Relaxed structures from a DFT study of Ir on Nb's site in LiNbO3 (R3c)

They can include metastable forms and reference structures, such as a clean host or a free molecule. Learned potentials proposed many of the starting structures, and made any amorphous part.

A periodic cell (IrLi38Nb37O114, charge -1, atomic moments summing to 0.9 μB), relaxed in r2SCAN:
190
Lattice="7.7065 10.3818 4.6279 12.8441 -1.4831 -4.6279 -5.1376 11.8649 -4.6279" pbc="T T T"
O 8.351 8.932 -7.609
O 6.139 10.53 -7.63
O 8.65 11.703 -7.623
Li 5.173 8.901 -6.914
Li 10.257 8.924 -6.922
Li 7.707 13.322 -6.915
Ir 7.711 10.397 -6.379
Nb 10.279 5.933 -6.243
Nb 2.571 10.378 -6.238
Nb 10.28 14.829 -6.243
O 12.164 3.023 -5.374
O 9.282 4.563 -5.373
O 6.81 5.752 -5.372
O 11.953 5.757 -5.372
O 4.451 7.46 -5.372
O 9.589 7.454 -5.357
O 1.569 9.014 -5.375
O 11.847 9.028 -5.378
O -0.894 10.202 -5.371
O 1.88 11.927 -5.372
O 12.164 11.921 -5.376
O 4.15 13.47 -5.374
O 9.302 13.478 -5.358
O 6.809 14.649 -5.376
O 11.961 14.656 -5.368
O 9.594 16.376 -5.374
O 11.853 17.919 -5.369
O 6.693 9.039 -5.287
O 4.221 10.215 -5.345
O 9.359 10.186 -5.341
O 7.036 11.903 -5.324
Li 10.252 11.853 -4.669
Li 10.282 2.973 -4.627
Li 2.584 7.425 -4.617
Li 7.709 7.446 -4.649
Li 12.831 7.428 -4.624
Li 5.156 11.84 -4.64
Li 0.003 11.86 -4.626
Li 7.708 16.295 -4.625
Li 12.839 16.313 -4.623
Nb 5.244 8.896 -3.978
Nb 10.229 8.951 -3.961
Nb 7.672 13.277 -3.969
Nb 10.267 0.005 -3.926
Nb 7.711 4.458 -3.933
Nb 12.874 4.454 -3.946
Nb -0.005 8.88 -3.938
Nb 2.576 13.343 -3.934
Nb 12.837 13.343 -3.933
Nb -2.556 13.361 -3.921
Nb 10.264 17.806 -3.938
Nb 15.409 17.786 -3.921
O 8.589 -0.177 -3.054
O 5.826 1.54 -3.056
O 10.963 1.536 -3.054
O 3.563 3.081 -3.053
O 8.701 3.085 -3.064
O 13.846 3.082 -3.058
O 6.033 4.27 -3.058
O 11.185 4.268 -3.065
O 13.531 5.995 -3.057
O 0.989 7.53 -3.059
O 11.268 7.561 -3.067
O -1.687 8.722 -3.059
O 3.478 8.688 -3.06
O 13.739 8.732 -3.052
O 0.683 10.427 -3.06
O 10.968 10.453 -3.05
O -1.568 11.983 -3.065
O 13.838 11.984 -3.053
O 0.896 13.171 -3.062
O 11.169 13.173 -3.051
O -1.859 14.909 -3.06
O 3.253 14.889 -3.055
O 8.36 14.87 -3.066
O 13.529 14.883 -3.059
O 6.118 16.432 -3.053
O 11.259 16.436 -3.061
O 16.405 16.421 -3.058
O 8.594 17.616 -3.06
O 13.726 17.613 -3.061
O 10.964 19.341 -3.054
O 3.261 5.969 -3.049
O 8.4 5.982 -3.046
O 6.139 7.501 -3.027
O 8.6 8.715 -3.02
O 5.804 10.438 -3.008
O 16.1 10.44 -3.046
O 3.552 11.986 -3.044
O 8.702 11.977 -3.042
O 6.009 13.17 -3.04
O 16.305 13.169 -3.048
O 0.994 16.432 -3.048
O 3.461 17.62 -3.046
Li 7.707 1.485 -2.312
Li 0.013 5.933 -2.311
Li 5.143 5.926 -2.303
Li 10.289 5.947 -2.331
Li 15.408 5.94 -2.31
Li 2.588 10.355 -2.335
Li 7.7 10.379 -2.324
Li 12.841 10.385 -2.31
Li 0.01 14.83 -2.31
Li 5.135 14.825 -2.308
Li 10.25 14.825 -2.333
Li 15.411 14.825 -2.311
Li 7.704 19.27 -2.311
Nb 0.002 2.965 -1.615
Nb 5.144 2.967 -1.617
Nb 10.277 2.978 -1.624
Nb 7.7 7.411 -1.61
Nb 12.81 7.422 -1.637
Nb 17.987 7.412 -1.612
Nb 2.61 7.46 -1.649
Nb 0.008 11.858 -1.624
Nb 5.141 11.864 -1.612
Nb 10.275 11.861 -1.617
Nb 15.412 11.865 -1.614
Nb 2.569 16.31 -1.613
Nb 7.715 16.276 -1.638
Nb 12.833 16.306 -1.62
Nb 5.138 20.768 -1.612
O 1.584 6.079 -0.754
O 1.883 0.059 -0.729
O 4.158 1.6 -0.744
O 1.678 2.786 -0.729
O 6.821 2.794 -0.744
O 4.461 4.509 -0.739
O 9.587 4.509 -0.742
O 6.723 6.04 -0.722
O 11.846 6.049 -0.742
O 4.258 7.237 -0.726
O 9.383 7.232 -0.733
O 14.502 7.237 -0.746
O 1.886 8.966 -0.737
O 7.022 8.952 -0.724
O 12.153 8.963 -0.736
O 17.308 8.954 -0.723
O 4.143 10.508 -0.725
O 9.284 10.5 -0.731
O 14.42 10.501 -0.739
O 19.565 10.498 -0.731
O 1.679 11.69 -0.739
O 6.814 11.69 -0.724
O 11.953 11.689 -0.736
O 17.093 11.689 -0.733
O 4.447 13.409 -0.73
O 9.59 13.401 -0.741
O 14.726 13.403 -0.742
O 1.581 14.945 -0.74
O 6.71 14.941 -0.734
O 11.85 14.937 -0.745
O 4.245 16.136 -0.736
O 9.387 16.131 -0.743
O 7.032 17.837 -0.749
O 1.879 17.851 -0.735
O 4.14 19.412 -0.72
O 1.68 20.594 -0.723
Li 0.009 0.01 -0.005
Li 7.709 4.446 0.01
Li 2.574 4.469 -0.009
Li 5.138 8.903 0.006
Li 10.272 8.895 0.003
Li 15.404 8.893 0
Li 2.571 13.348 0.006
Li 7.71 13.345 0.004
Li 12.846 13.344 0.004
Li 5.146 17.792 -0.003
Nb 5.14 5.934 0.704
Nb 10.273 5.934 0.698
Nb 2.569 10.382 0.7
Nb 7.708 10.381 0.701
Nb 12.841 10.379 0.7
Nb 5.139 14.825 0.7
Nb 10.278 14.827 0.696
O 3.465 5.767 1.574
O 5.83 7.475 1.587
O 10.956 7.473 1.58
O 3.565 9.023 1.583
O 8.697 9.016 1.583
O 13.827 9.015 1.57
O 6.033 10.206 1.584
O 11.163 10.206 1.58
O 8.398 11.918 1.582
O 6.131 13.462 1.582
O 8.599 14.644 1.573
O 5.828 16.366 1.573
Li 7.71 7.413 2.326
Li 5.139 11.864 2.324
Li 10.281 11.866 2.324

A periodic cell (IrLi38Nb37O114, charge +1, atomic moments summing to 2.7 μB), relaxed in r2SCAN:
190
Lattice="7.7065 10.3818 4.6279 12.8441 -1.4831 -4.6279 -5.1376 11.8649 -4.6279" pbc="T T T"
O 8.373 8.969 -7.612
O 6.15 10.509 -7.616
O 8.594 11.662 -7.619
Li 5.124 8.893 -6.938
Li 10.291 8.88 -6.944
Li 7.717 13.358 -6.943
Ir 7.705 10.382 -6.357
Nb 10.28 5.929 -6.237
Nb 2.564 10.38 -6.237
Nb 10.276 14.837 -6.236
O 12.157 3.025 -5.358
O 9.282 4.573 -5.359
O 6.822 5.753 -5.359
O 11.95 5.759 -5.354
O 4.489 7.493 -5.372
O 9.594 7.489 -5.377
O 1.58 9.018 -5.356
O 11.817 9.041 -5.371
O 6.783 9.067 -5.385
O -0.89 10.206 -5.357
O 4.255 10.198 -5.372
O 9.302 10.244 -5.381
O 7.027 11.839 -5.387
O 1.887 11.922 -5.359
O 12.158 11.932 -5.361
O 4.138 13.463 -5.362
O 9.269 13.462 -5.376
O 6.811 14.617 -5.367
O 11.949 14.652 -5.356
O 9.589 16.369 -5.355
O 11.852 17.914 -5.358
Li 10.275 2.972 -4.619
Li 2.582 7.415 -4.622
Li 7.73 7.417 -4.638
Li 12.84 7.427 -4.622
Li 0.005 11.864 -4.619
Li 5.126 11.851 -4.636
Li 10.272 11.89 -4.628
Li 7.7 16.305 -4.621
Li 12.842 16.312 -4.618
Nb 10.266 0.016 -3.929
Nb 7.707 4.449 -3.92
Nb 12.841 4.45 -3.918
Nb 0.005 8.9 -3.919
Nb 5.124 8.907 -3.921
Nb 10.276 8.881 -3.922
Nb -2.548 13.347 -3.929
Nb 2.569 13.348 -3.921
Nb 12.846 13.348 -3.92
Nb 7.722 13.355 -3.922
Nb 10.277 17.793 -3.917
Nb 15.404 17.781 -3.929
O 6.137 7.543 -3.07
O 8.588 8.719 -3.067
O 5.829 10.446 -3.063
O 10.948 10.442 -3.072
O 8.703 11.975 -3.064
O 6.033 13.156 -3.073
O 11.168 13.171 -3.05
O 8.602 -0.18 -3.045
O 5.816 1.538 -3.043
O 10.969 1.529 -3.039
O 3.557 3.086 -3.038
O 8.703 3.081 -3.047
O 13.838 3.087 -3.047
O 6.03 4.267 -3.043
O 11.167 4.262 -3.041
O 3.252 5.993 -3.048
O 8.393 5.986 -3.047
O 13.523 5.99 -3.041
O 0.997 7.54 -3.041
O 11.254 7.534 -3.042
O -1.675 8.717 -3.049
O 3.467 8.731 -3.043
O 13.734 8.715 -3.049
O 0.678 10.443 -3.04
O 16.099 10.435 -3.038
O -1.591 11.982 -3.04
O 3.558 11.985 -3.048
O 13.839 11.986 -3.042
O 0.886 13.168 -3.047
O 16.31 13.164 -3.044
O -1.887 14.886 -3.043
O 3.25 14.889 -3.042
O 8.399 14.876 -3.042
O 13.532 14.893 -3.045
O 0.994 16.44 -3.043
O 6.135 16.433 -3.048
O 11.275 16.437 -3.04
O 16.405 16.437 -3.044
O 3.463 17.621 -3.039
O 8.601 17.612 -3.042
O 13.741 17.629 -3.041
O 10.959 19.337 -3.046
Li 7.702 1.482 -2.303
Li 0.002 5.934 -2.303
Li 5.139 5.938 -2.312
Li 10.274 5.926 -2.297
Li 15.412 5.931 -2.302
Li 2.566 10.386 -2.298
Li 7.71 10.38 -2.329
Li 12.839 10.378 -2.312
Li 0.003 14.836 -2.303
Li 5.144 14.826 -2.313
Li 10.283 14.831 -2.298
Li 15.418 14.826 -2.303
Li 7.709 19.278 -2.303
Nb -0.007 2.968 -1.609
Nb 5.138 2.972 -1.609
Nb 10.264 2.967 -1.605
Nb 2.565 7.411 -1.601
Nb 7.704 7.418 -1.613
Nb 12.852 7.413 -1.6
Nb 17.984 7.408 -1.608
Nb 0.007 11.877 -1.605
Nb 5.143 11.866 -1.613
Nb 10.274 11.861 -1.612
Nb 15.409 11.862 -1.608
Nb 2.574 16.312 -1.609
Nb 7.705 16.32 -1.601
Nb 12.851 16.303 -1.604
Nb 5.144 20.768 -1.609
O 1.88 0.061 -0.727
O 4.14 1.605 -0.719
O 1.657 2.778 -0.709
O 6.809 2.789 -0.73
O 4.452 4.506 -0.73
O 9.592 4.503 -0.724
O 1.574 6.052 -0.727
O 6.708 6.057 -0.739
O 11.851 6.054 -0.73
O 4.244 7.239 -0.731
O 9.377 7.235 -0.733
O 14.522 7.237 -0.726
O 17.315 8.946 -0.711
O 1.887 8.957 -0.73
O 7.022 8.958 -0.739
O 12.16 8.955 -0.734
O 4.145 10.508 -0.734
O 9.282 10.5 -0.739
O 14.422 10.501 -0.73
O 19.557 10.496 -0.727
O 1.671 11.69 -0.722
O 6.816 11.688 -0.736
O 11.951 11.681 -0.739
O 17.09 11.682 -0.717
O 4.46 13.409 -0.74
O 9.597 13.402 -0.734
O 14.732 13.402 -0.731
O 1.578 14.955 -0.73
O 6.716 14.951 -0.733
O 11.856 14.954 -0.723
O 4.245 16.139 -0.728
O 9.383 16.135 -0.729
O 1.889 17.859 -0.719
O 7.024 17.856 -0.728
O 4.145 19.421 -0.71
O 1.682 20.59 -0.724
Li 2.565 4.448 0.012
Li 7.703 4.454 0.011
Li 5.139 8.902 0.008
Li 10.274 8.898 0.007
Li 15.417 8.896 0.012
Li 2.576 13.35 0.012
Li 7.71 13.347 0.008
Li 12.843 13.342 0.012
Li 5.14 17.802 0.012
Nb 5.139 5.936 0.705
Nb 10.277 5.935 0.71
Nb 2.572 10.379 0.71
Nb 7.707 10.381 0.703
Nb 12.842 10.38 0.705
Nb 5.141 14.829 0.704
Nb 10.272 14.831 0.71
O 3.462 5.751 1.584
O 5.825 7.472 1.586
O 10.958 7.473 1.589
O 3.562 9.02 1.589
O 8.702 9.023 1.584
O 13.837 9.019 1.584
O 6.033 10.197 1.583
O 11.167 10.205 1.584
O 8.385 11.922 1.584
O 6.129 13.466 1.585
O 8.599 14.65 1.589
O 5.821 16.371 1.585
Li 7.711 7.42 2.324
Li 5.141 11.858 2.324
Li 10.269 11.864 2.324
Li 7.709 10.386 4.569

A periodic cell (IrLi38Nb37O114, charge +3, atomic moments summing to 0.9 μB), relaxed in r2SCAN:
190
Lattice="7.7065 10.3818 4.6279 12.8441 -1.4831 -4.6279 -5.1376 11.8649 -4.6279" pbc="T T T"
O 8.353 8.989 -7.62
O 6.203 10.513 -7.602
O 8.57 11.663 -7.616
Li 10.31 8.843 -6.991
Li 5.065 8.877 -6.958
Li 7.734 13.396 -6.963
Ir 7.685 10.384 -6.427
Nb 10.289 5.934 -6.245
Nb 2.563 10.364 -6.238
Nb 10.264 14.837 -6.242
O 12.147 3.024 -5.355
O 9.276 4.595 -5.359
O 6.824 5.745 -5.353
O 4.504 7.502 -5.371
O 9.587 7.532 -5.419
O 6.824 9.09 -5.418
O 11.788 9.052 -5.373
O -0.886 10.211 -5.356
O 4.292 10.183 -5.412
O 9.207 10.283 -5.442
O 7.011 11.785 -5.423
O 1.903 11.911 -5.359
O 12.153 11.937 -5.355
O 9.25 13.444 -5.404
O 4.132 13.458 -5.353
O 6.815 14.601 -5.371
O 11.94 14.645 -5.359
O 11.854 17.907 -5.353
O 11.942 5.769 -5.341
O 1.588 9.015 -5.342
O 9.584 16.359 -5.344
Li 10.272 3.026 -4.634
Li 2.572 7.394 -4.622
Li 7.742 7.387 -4.623
Li 12.864 7.425 -4.628
Li 0.029 11.848 -4.632
Li 5.092 11.845 -4.594
Li 10.288 11.934 -4.59
Li 7.688 16.325 -4.624
Li 12.815 16.299 -4.628
Nb 10.209 0.104 -4.027
Nb -2.506 13.348 -3.977
Nb 15.37 17.73 -3.975
Nb 7.715 4.449 -3.917
Nb 12.832 4.448 -3.909
Nb 10.308 8.834 -3.921
Nb 0.007 8.907 -3.909
Nb 5.088 8.909 -3.917
Nb 2.561 13.338 -3.919
Nb 7.724 13.396 -3.926
Nb 12.834 13.369 -3.93
Nb 10.278 17.777 -3.906
O 8.715 3.068 -3.055
O 8.397 5.987 -3.056
O 6.138 7.557 -3.095
O -1.678 8.715 -3.055
O 8.57 8.73 -3.133
O 13.719 8.706 -3.053
O 10.928 10.432 -3.102
O 5.824 10.456 -3.089
O 3.553 11.984 -3.05
O 8.701 11.958 -3.13
O 0.868 13.16 -3.05
O 6.04 13.153 -3.089
O 11.166 13.172 -3.059
O 6.141 16.432 -3.051
O 8.632 -0.198 -3.045
O 5.808 1.537 -3.048
O 10.989 1.489 -3.01
O 3.552 3.082 -3.035
O 13.838 3.089 -3.048
O 11.158 4.245 -3.036
O 6.032 4.263 -3.033
O 3.244 5.998 -3.05
O 13.514 5.988 -3.031
O 0.994 7.545 -3.032
O 11.236 7.508 -3.021
O 3.457 8.748 -3.03
O 16.099 10.433 -3.031
O 0.666 10.454 -3.03
O -1.636 11.981 -3.013
O 13.836 11.987 -3.038
O 16.308 13.164 -3.046
O -1.907 14.874 -3.045
O 3.242 14.888 -3.034
O 8.414 14.869 -3.024
O 13.533 14.904 -3.049
O 0.996 16.444 -3.049
O 11.283 16.429 -3.032
O 16.399 16.458 -3.043
O 3.462 17.624 -3.035
O 8.601 17.606 -3.033
O 13.742 17.657 -3.025
O 10.954 19.332 -3.048
Li 7.702 10.383 -2.36
Li 7.695 1.473 -2.3
Li -0.004 5.933 -2.307
Li 5.134 5.949 -2.321
Li 10.266 5.906 -2.275
Li 15.413 5.926 -2.305
Li 2.556 10.395 -2.28
Li 12.819 10.365 -2.325
Li -0.003 14.842 -2.308
Li 5.148 14.824 -2.317
Li 10.292 14.827 -2.279
Li 15.423 14.83 -2.3
Li 7.708 19.281 -2.308
Nb -0.009 2.973 -1.608
Nb 5.146 2.988 -1.623
Nb 10.252 2.958 -1.599
Nb 2.555 7.4 -1.589
Nb 7.697 7.426 -1.623
Nb 12.871 7.406 -1.583
Nb 17.981 7.398 -1.606
Nb 10.266 11.848 -1.624
Nb 0.003 11.889 -1.601
Nb 5.148 11.863 -1.613
Nb 15.351 11.866 -1.646
Nb 2.584 16.291 -1.625
Nb 7.696 16.334 -1.585
Nb 12.856 16.298 -1.596
Nb 5.147 20.766 -1.606
O 6.7 6.069 -0.751
O 7.018 8.964 -0.754
O 9.276 10.491 -0.756
O 11.946 11.663 -0.756
O 1.872 0.064 -0.73
O 4.135 1.592 -0.705
O 1.648 2.779 -0.704
O 6.802 2.779 -0.73
O 4.448 4.497 -0.723
O 9.594 4.493 -0.717
O 1.56 6.046 -0.721
O 11.847 6.055 -0.725
O 4.241 7.237 -0.729
O 9.371 7.234 -0.742
O 14.535 7.229 -0.717
O 17.326 8.94 -0.699
O 1.891 8.958 -0.724
O 12.165 8.953 -0.731
O 4.141 10.517 -0.728
O 14.437 10.5 -0.722
O 19.568 10.479 -0.712
O 1.656 11.688 -0.711
O 6.822 11.69 -0.747
O 17.101 11.706 -0.715
O 4.469 13.416 -0.745
O 9.598 13.392 -0.742
O 14.736 13.398 -0.729
O 1.573 14.96 -0.731
O 6.711 14.955 -0.724
O 11.857 14.957 -0.716
O 4.236 16.148 -0.721
O 9.378 16.127 -0.724
O 1.875 17.865 -0.712
O 7.02 17.869 -0.72
O 4.143 19.432 -0.701
O 1.685 20.604 -0.71
Li 2.552 4.452 0.014
Li 7.695 4.46 0.003
Li 5.138 8.905 0.001
Li 10.269 8.895 -0.001
Li 15.421 8.875 0.018
Li 2.582 13.349 -0.005
Li 7.71 13.342 0.001
Li 12.832 13.332 0.005
Li 5.144 17.814 0.013
Nb 5.137 5.938 0.707
Nb 10.277 5.938 0.715
Nb 2.568 10.372 0.719
Nb 7.705 10.377 0.697
Nb 12.834 10.375 0.708
Nb 5.139 14.824 0.708
Nb 10.267 14.828 0.715
O 3.459 5.74 1.594
O 5.824 7.471 1.596
O 10.955 7.477 1.597
O 3.563 9.02 1.604
O 8.706 9.027 1.581
O 13.854 9.026 1.594
O 6.034 10.187 1.582
O 11.166 10.206 1.589
O 8.373 11.921 1.583
O 6.122 13.465 1.597
O 8.593 14.644 1.597
O 5.806 16.382 1.596
Li 7.717 7.431 2.293
Li 5.149 11.842 2.273
Li 10.253 11.859 2.291
Li 7.722 10.378 4.449

A periodic cell (IrLi16Nb15O48, charge +4), relaxed in HSE06 with forces of up to 0.22 eV/Å left:
80
Lattice="-5.1376 -8.8986 0 -10.2753 0 0 -5.1376 -2.9662 -9.2559" pbc="T T T"
Nb -17.855 -10.367 -8.612
Nb -12.89 -10.297 -8.592
Nb -15.457 -6.004 -8.582
Nb -10.275 -5.929 -8.559
O -9.223 -7.195 -7.66
O -11.895 -6.216 -7.661
O -9.709 -4.39 -7.66
O -14.448 -10.639 -7.65
O -17.386 -8.867 -7.646
O -12.181 -8.921 -7.584
O -14.4 -7.197 -7.644
O -6.733 -6.092 -7.582
O -14.811 -4.331 -7.565
O -11.924 -2.783 -7.569
O -9.385 -10.682 -7.547
O -6.629 -2.798 -7.539
Li -10.241 -8.764 -6.997
Li -12.75 -4.543 -6.989
Li -7.837 -4.486 -6.986
Li -15.405 -8.896 -6.882
Ir -5.134 -2.962 -6.404
Nb -12.842 -7.412 -6.199
Nb -7.709 -7.411 -6.2
Nb -10.282 -2.965 -6.203
O -10.893 -10.514 -5.421
O -8.776 -8.725 -5.366
O -13.442 -5.845 -5.355
O -5.989 -4.195 -5.442
O -8.62 -3.239 -5.355
O -13.933 -3.113 -5.409
O -16.021 -10.343 -5.337
O -13.858 -8.704 -5.339
O -11.205 -7.661 -5.302
O -16.366 -7.647 -5.329
O -8.311 -5.868 -5.311
O -11.318 -4.264 -5.309
Li -10.276 -5.927 -4.809
Li -7.671 -10.287 -4.591
Li -15.344 -6.002 -4.59
Li -7.805 -1.503 -4.577
Nb -15.409 -8.896 -3.896
Nb -10.238 -8.808 -3.852
Nb -12.786 -4.515 -3.851
Nb -7.793 -4.462 -3.85
O -4.211 -4.671 -3.082
O -7.066 -2.926 -3.093
O -4.129 -1.313 -3.082
O -11.885 -9.127 -3.05
O -6.77 -9.138 -3.026
O -14.796 -7.368 -3.019
O -6.718 -5.742 -3.035
O -12.22 -2.944 -3.037
O -9.254 -1.299 -3.024
O -9.599 -7.354 -2.929
O -11.852 -5.804 -2.925
O -9.384 -4.633 -2.932
Li -12.908 -7.472 -2.374
Li -7.63 -7.459 -2.364
Li -5.137 -2.966 -2.391
Li -10.277 -2.878 -2.36
Nb -10.269 -5.913 -1.566
Nb -5.149 -5.916 -1.597
Nb -7.693 -1.479 -1.594
Nb -2.577 -1.498 -1.599
O -8.297 -8.864 -0.691
O -13.46 -8.845 -0.712
O -6.151 -7.237 -0.691
O -13.814 -6.179 -0.666
O -5.772 -4.406 -0.727
O -8.723 -2.755 -0.691
O -3.58 -2.795 -0.729
O -11.213 -1.706 -0.688
O -6.069 -1.702 -0.721
O -11.226 -7.268 -0.633
O -8.648 -6.094 -0.621
O -10.95 -4.433 -0.629
Li -15.399 -8.897 -0.321
Li -2.674 -4.468 -0.008
Li -7.678 -4.343 -0.004
Li -5.049 -0.081 -0.017

A periodic cell (IrLi16Nb15O48, charge +3, net moment 1 μB), relaxed in HSE06 with forces of up to 0.20 eV/Å left:
80
Lattice="-5.1376 -8.8986 0 -10.2753 0 0 -5.1376 -2.9662 -9.2559" pbc="T T T"
Li -7.767 -7.42 -9.25
Nb -17.951 -10.379 -8.556
Nb -12.884 -10.294 -8.618
Nb -10.269 -5.937 -8.566
Nb -15.431 -5.955 -8.547
O -14.434 -10.643 -7.659
O -17.373 -8.868 -7.651
O -14.404 -7.216 -7.65
O -9.24 -7.215 -7.669
O -11.903 -6.211 -7.68
O -9.695 -4.404 -7.664
O -9.383 -10.623 -7.6
O -12.185 -8.918 -7.605
O -6.758 -6.119 -7.631
O -14.803 -4.368 -7.601
O -11.894 -2.783 -7.605
O -6.615 -2.809 -7.581
Li -10.231 -8.816 -6.998
Li -12.766 -4.536 -7.029
Li -7.824 -4.499 -6.988
Li -15.409 -8.897 -6.907
Ir -5.169 -2.963 -6.406
Nb -12.839 -7.413 -6.216
Nb -7.702 -7.414 -6.218
Nb -10.28 -2.966 -6.218
O -13.946 -3.103 -5.455
O -10.939 -10.488 -5.421
O -16.026 -10.343 -5.353
O -8.756 -8.711 -5.358
O -13.442 -5.852 -5.365
O -6.031 -4.222 -5.408
O -8.629 -3.227 -5.357
O -13.852 -8.709 -5.349
O -11.203 -7.656 -5.32
O -16.356 -7.644 -5.342
O -8.301 -5.865 -5.34
O -11.328 -4.261 -5.332
Li -10.253 -5.923 -4.736
Li -7.669 -10.274 -4.595
Li -15.36 -5.988 -4.628
Li -7.782 -1.5 -4.589
Nb -15.403 -8.895 -3.906
Nb -10.244 -8.814 -3.869
Nb -12.784 -4.524 -3.868
Nb -7.778 -4.454 -3.864
O -11.892 -9.128 -3.06
O -4.213 -4.665 -3.104
O -12.225 -2.945 -3.06
O -7.084 -2.929 -3.057
O -4.133 -1.318 -3.097
O -6.771 -9.133 -3.042
O -14.785 -7.37 -3.031
O -9.609 -7.362 -2.952
O -11.852 -5.808 -2.951
O -6.713 -5.748 -3.05
O -9.381 -4.657 -2.976
O -9.263 -1.305 -3.033
Li -7.644 -7.449 -2.381
Li -5.137 -2.964 -2.385
Li -12.891 -7.474 -2.337
Li -10.273 -2.909 -2.348
Nb -5.141 -5.918 -1.61
Nb -7.693 -1.48 -1.599
Nb -2.574 -1.495 -1.609
Nb -10.297 -5.921 -1.547
O -8.311 -8.868 -0.707
O -13.457 -8.84 -0.733
O -6.145 -7.242 -0.716
O -13.806 -6.156 -0.694
O -10.928 -4.421 -0.659
O -5.773 -4.406 -0.741
O -8.725 -2.756 -0.697
O -3.582 -2.798 -0.74
O -11.22 -1.706 -0.71
O -6.07 -1.698 -0.721
O -11.255 -7.247 -0.645
O -8.637 -6.103 -0.64
Li -15.388 -8.902 -0.267
Li -7.682 -4.351 -0.013
Li -5.091 -0.055 -0.01

A periodic cell (IrLi16Nb15O48, charge +2, net moment 2 μB), relaxed in HSE06 with forces of up to 0.20 eV/Å left:
80
Lattice="-5.1376 -8.8986 0 -10.2753 0 0 -5.1376 -2.9662 -9.2559" pbc="T T T"
Nb -12.847 -10.347 -8.57
Nb -10.269 -5.934 -8.565
Nb -17.966 -10.38 -8.543
Nb -15.427 -5.936 -8.541
O -14.448 -10.629 -7.662
O -17.365 -8.866 -7.656
O -14.407 -7.217 -7.656
O -9.25 -7.22 -7.672
O -11.901 -6.193 -7.678
O -9.676 -4.406 -7.667
O -9.366 -10.624 -7.604
O -12.198 -8.897 -7.633
O -6.761 -6.132 -7.647
O -14.801 -4.37 -7.591
O -11.878 -2.791 -7.631
O -6.652 -2.815 -7.599
Li -10.245 -8.838 -6.986
Li -12.79 -4.519 -7.007
Li -7.776 -4.471 -6.984
Li -15.408 -8.899 -6.925
Ir -5.16 -2.954 -6.371
Nb -12.845 -7.418 -6.226
Nb -7.704 -7.412 -6.226
Nb -10.281 -2.961 -6.227
O -10.941 -10.461 -5.408
O -16.031 -10.341 -5.359
O -13.852 -8.716 -5.355
O -8.748 -8.708 -5.36
O -13.449 -5.871 -5.362
O -6.054 -4.216 -5.384
O -13.885 -3.088 -5.402
O -11.208 -7.662 -5.334
O -16.356 -7.636 -5.347
O -8.306 -5.867 -5.348
O -11.328 -4.261 -5.349
O -8.642 -3.214 -5.349
Li -10.264 -5.927 -4.692
Li -7.686 -10.31 -4.632
Li -15.376 -5.959 -4.641
Li -7.763 -1.501 -4.614
Nb -15.408 -8.894 -3.911
Nb -10.251 -8.837 -3.887
Nb -12.803 -4.509 -3.886
Nb -7.755 -4.449 -3.882
O -11.898 -9.126 -3.062
O -6.708 -5.749 -3.054
O -4.204 -4.666 -3.08
O -12.223 -2.942 -3.065
O -4.138 -1.317 -3.085
O -6.772 -9.124 -3.042
O -14.78 -7.375 -3.033
O -9.626 -7.369 -2.975
O -11.84 -5.789 -2.976
O -9.364 -4.668 -2.989
O -7.085 -2.93 -3.048
O -9.274 -1.305 -3.031
Li -7.664 -7.438 -2.355
Li -5.139 -2.966 -2.372
Li -12.871 -7.453 -2.335
Li -10.276 -2.93 -2.345
Nb -5.142 -5.922 -1.61
Nb -7.7 -1.479 -1.602
Nb -2.572 -1.493 -1.614
Nb -10.278 -5.925 -1.537
O -8.318 -8.87 -0.713
O -13.467 -8.847 -0.726
O -11.272 -7.244 -0.666
O -6.145 -7.243 -0.72
O -13.803 -6.156 -0.696
O -8.637 -6.136 -0.656
O -10.914 -4.411 -0.67
O -5.774 -4.409 -0.741
O -8.72 -2.764 -0.698
O -3.577 -2.797 -0.743
O -11.216 -1.703 -0.713
O -6.073 -1.696 -0.725
Li -15.395 -8.898 -0.16
Li -2.611 -4.451 -0.007
Li -7.688 -4.392 -0.011
Li -5.107 -0.036 -0.013
